DFT results

Formula & Space group & Method & Result & observed \\
\hline
K$_{2}$NaSrCaY$_{3}$Mn$_{4}$O$_{16}$ & P1, #1 & HSE & calculated energy band gap 1.69 eV & - \\
(340)-oriented CdBe$_{3}$Se$_{4}$ surface & Pna2$_{1}$, #33 & r2SCAN+rVV10 & specific surface energy 0.55 J m⁻² & - \\
(114)-oriented ZrNi$_{8}$InGa$_{6}$ surface & P4/mmm, #123 & r²SCAN & ΔE$_{ads}$ of undissociated CH$_{4}$ at the r²SCAN level -0.31 eV & - \\
Y$_{23}$HfTaMo$_{3}$O$_{48}$ & P1, #1 & r²SCAN & shear modulus 73 GPa; modulus of elasticity 190 GPa & - \\
(112)-oriented RuIr$_{2}$Sn$_{7}$ surface & I4/mmm, #139 & r²SCAN & E$_{vac}$ − E$_{F}$ 4.30 eV & - \\
MgZn2N2 & P-3m1 & GGA-PBEsol & average volume per atom 10.8 Å³/atom & - \\
LaI & P-6m2, #187 & r²SCAN & average volume per atom 34.4 Å³/atom & LaI (P63/mmc): volume 32.46 Å³/atom (diffraction) \\
Ca$_{3}$P$_{2}$ & R-3c, #167 & HSE & calculated energy band gap 2.19 eV & - \\